Computed values

Within r²SCAN+U, triclinic Lu₂Mn₃O₆ in P1̄ is found to have a calculated bandgap energy of 2.09 eV.
cubic AuMgSb in F4̄3m was studied in DFT-r2SCAN, where its atomic volume equals 22.6 Å3/atom.
Within r²SCAN+rVV10, orthorhombic BeCsF₃ in Pnma is found to have an atomic volume of 17.5 Å3/atom. In experiments on it, the volume is 18.54 Å³/atom (diffraction).
triclinic Cu₃O₆W in P1 was studied in DFT-r2SCAN, where its enthalpy of formation equals -1.19 eV atom⁻¹.
rhombohedral Cu₃H₆Ir in R3̄m was studied in DFT-r2SCAN, where its high-frequency dielectric constant ε_∞ (r2SCAN) equals 7.69.
rhombohedral B₁₃H₁₆K₃ in R3 was studied in DFT-r2SCAN, where its density equals 1.40 g/cm³, its ΔE vs. competing phases equals 8 meV per atom and its atomization energy per atom equals 4.17 eV atom⁻¹.
Within DFT-r2SCAN, monoclinic As₆Fe₅Ni in C2/m is found to have an enthalpy of formation of -0.10 eV atom⁻¹.
HfF4 in Pnma was studied in DFT-PBE, where its atomic volume equals 13.0 Å3/atom. As measured, HfF4 (C2/c) has a volume of 11.89 Å³/atom (diffraction).
tetragonal AgCl₄Cs₂Li in I4̄2d was studied in DFT-r2SCAN, where its enthalpy of formation equals -1.79 eV atom⁻¹.
orthorhombic AlBeNi in Pnma was studied in DFT-r2SCAN, where its atomic volume equals 10.8 Å3/atom.
NiPtTe2 in R-3m was studied in DFT-r2SCAN, where its total magnetic moment per atom equals 0.00 μB per atom.
Within DFT-r2SCAN, orthorhombic B₂CrRe₃ in Fmm2 is found to have a density of 15.85 g/cm³, a ΔE vs. competing phases of 41 meV per atom, an atomization energy per atom of 6.67 eV atom⁻¹ and a N(E_F) of 0.50 per eV per atom.
Within DFT-HSE06, SrOs2O6 in P-31m is found to have an enthalpy of formation of -1.51 eV atom⁻¹.
Within G0W0@HSE06, monoclinic AgMnO₂ in C2/m (start: HSE06) is found to have an E_g (G0W0/HSE06) of 2.74 eV, a G0W0/HSE06 lowest spin-allowed direct bandgap of 2.91 eV, a spin splitting of the conduction band edge (HSE06+G0W0) of 0.00 eV and an exchange splitting of the valence band maximum from G0W0 on top of HSE06 of 0.00 eV. When it is measured, the band gap is 1.43 eV (powder, indirect optical transition).
Within DFT-r2SCAN, MgSbO3(OH) in Pm is found to have a density of 5.11 g/cm³, a ΔE vs. competing phases of 32 meV per atom and an atomization energy per atom of 4.46 eV atom⁻¹.
monoclinic AgCrF₆Li in C2 was studied in r²SCAN+U, where its calculated bandgap energy equals 0.00 eV.
Within DFT-HSE06, tetragonal Ag₂S₄SiSr in I4̄2m is found to have a calculated direct band gap of 2.39 eV.
tetragonal Au₄Hf₄OsY in P4/m was studied in DFT-PBE, where its total magnetic moment per atom equals 0.00 μB per atom.
rhombohedral strontium metagermanate (SrGeO₃) in R3̄ was studied in DFT-HSE06, where its total magnetic moment per atom equals 0.00 μB per atom.
orthorhombic AgLi₂NaSe₂ in Ibam was studied in DFT-r2SCAN, where its enthalpy of formation equals -1.06 eV atom⁻¹.
Within r²SCAN+U+rVV10, tetragonal AuCl₆FeTl₂ in I4/mmm is found to have an enthalpy of formation of -0.90 eV atom⁻¹.
monoclinic CuFe₂KO₄ in P2₁ was studied in DFT-r2SCAN, where its density equals 3.73 g/cm³, its ΔE vs. competing phases equals 53 meV per atom and its atomization energy per atom equals 4.65 eV atom⁻¹.
Within r²SCAN+rVV10, Cs3Au3Sb2 in R-3m is found to have a total magnetic moment per atom of 0.00 μB per atom.
rhombohedral MgO₂V in R3̄m was studied in constrained RPA (on PBEsol's bands without spin), where its cRPA Hubbard U for the frontier d bands equals 4.2 eV, its Hund's exchange J_H of the frontier d bands from constrained RPA equals 0.45 eV, its cRPA U/W ratio of the frontier d bands equals 1.41 and its energy cost of moving an electron between two ions divided by the hopping broadening of its orbitals equals 1.61.